Within DFT (r2SCAN), cubic Ir2Mg3Si (Fd-3m, no. 227) is found to have a formation energy per atom of -0.58 eV/atom.
monoclinic C3Nb2Sc4Sn3 (C2/c, no. 15) was studied in DFT (r2SCAN), where its formation energy per atom equals -0.75 eV/atom.
K2GeF6 (P-3m1) was studied in DFT (r2SCAN), where its formation energy per atom equals -3.00 eV/atom. When K2GeF6 (P-3m1) is measured, the formation enthalpy is -2603 kJ/mol, or -2.998 eV per atom (at 298 K, by solution calorimetry).
tetragonal Ca2O20Si8Th (I422, no. 97) was studied in DFT (r2SCAN), where its formation energy per atom equals -3.22 eV/atom.
cubic SrTe8Y6 (Fm-3m, no. 225) was studied in r2SCAN+rVV10, where its formation energy per atom equals -1.66 eV/atom.
tetragonal CoCr2Mn (P4mm, no. 99) was studied in DFT (r2SCAN), where its formation energy per atom equals 0.00 eV/atom.
Within r2SCAN+rVV10, trigonal Cl2GeY2 (P-3m1, no. 164) is found to have a formation energy per atom of -1.96 eV/atom.
Within DFT (r2SCAN), orthorhombic FI2Li6N (Pmmn, no. 59) is found to have a formation energy per atom of -1.31 eV/atom.
Within DFT (r2SCAN), orthorhombic AcH5Os (Cmcm, no. 63) is found to have a formation energy per atom of -0.52 eV/atom.
monoclinic CoPd2Te4 (C2/m, no. 12) was studied in DFT (r2SCAN), where its formation energy per atom equals -0.23 eV/atom.
orthorhombic ThTl (Pbcm, no. 57) was studied in DFT (r2SCAN), where its formation energy per atom equals -0.26 eV/atom.
Within DFT (r2SCAN), orthorhombic Cu4F7Tl (Immm, no. 71) is found to have a formation energy per atom of -1.61 eV/atom.
Li2CdO2 (P-3m1) was studied in DFT (r2SCAN), where its formation energy per atom equals -1.69 eV/atom.
Within r2SCAN+U, orthorhombic Cs2F6U (Immm, no. 71) is found to have a formation energy per atom of -3.64 eV/atom.
Within DFT (r2SCAN), NdPaO4 (R-3m) is found to have a formation energy per atom of -3.96 eV/atom.
rhombohedral ordered SnSb0.5As0.5 (R3m, no. 160) was studied in r2SCAN+rVV10, where its formation energy per atom equals 0.03 eV/atom.
Within DFT (r2SCAN), YCu3S3 (P-31m) is found to have a formation energy per atom of -1.01 eV/atom.
Within DFT (r2SCAN), CaAlIO6 (P-31c) is found to have a formation energy per atom of -1.96 eV/atom.
Within DFT (r2SCAN), trigonal C2In2TaTi3 (P3m1, no. 156) is found to have a formation energy per atom of -0.73 eV/atom.
Within DFT (r2SCAN), rhombohedral Ru4YZr3 (R-3m, no. 166) is found to have a formation energy per atom of -0.63 eV/atom.
Within r2SCAN+U, LiTaMo2O6 (R3) is found to have a formation energy per atom of -2.42 eV/atom.
NiSeS (P3m1) was studied in r2SCAN+rVV10, where its formation energy per atom equals -0.34 eV/atom.
Within DFT (r2SCAN), tetragonal RuSn3Sr (I4mm, no. 107) is found to have a formation energy per atom of -0.37 eV/atom.
Within r2SCAN+rVV10, hexagonal AgBiEu (P63/mmc, no. 194) is found to have a formation energy per atom of -0.69 eV/atom.